DFT results

[DFT-HSE06] δ′-NbN (space group P63/mmc): cell volume per atom = 10.4 Å^3/atom; vs measured: volume = 10.55 Å³/atom (diffraction)
[DFT-HSE06] BaAuSi2P3 (space group P21/m, no. 11): cell volume per atom = 23.5 Å^3/atom
[DFT-HSE06] Cs2TlInBr4 (space group P2/m, no. 10): cell volume per atom = 43.6 Å^3/atom
[DFT-r2SCAN] BaN6 (space group Fddd, no. 70): cell volume per atom = 17.2 Å^3/atom
[r2SCAN+D3(BJ)] Se (space group P3121) (remark: doubtful: it relaxed to a cell whose proportions differ from the given one's by over 8%): cell volume per atom = 27.0 Å^3/atom; vs measured: volume = 26.10 Å³/atom (diffraction)
[DFT-r2SCAN] MgGeBi2 (space group I-42d, no. 122): cell volume per atom = 34.4 Å^3/atom
[PET-OMAD-S+D3(BJ) (machine-learned potential)] Cs2RbMg3H9 (space group R-3m, no. 166): cell volume per atom = 14.7 Å^3/atom
[DFT-r2SCAN] Si2CGe (space group Fmm2, no. 42), under uniaxial strain of -0.8% in the [001] direction: cell volume per atom = 16.3 Å^3/atom
[DFT-r2SCAN] TiHfCN (space group Pmm2, no. 25): cell volume per atom = 11.4 Å^3/atom
[DFT-r2SCAN] Mg5CdSe6 (space group Cm): cell volume per atom = 26.7 Å^3/atom
[DFT-PBEsol] Ni2AlSi (space group Fm-3m, no. 225): cell volume per atom = 11.2 Å^3/atom
[DFT-r2SCAN] CaMgTl2 (space group Fm-3m, no. 225): cell volume per atom = 26.0 Å^3/atom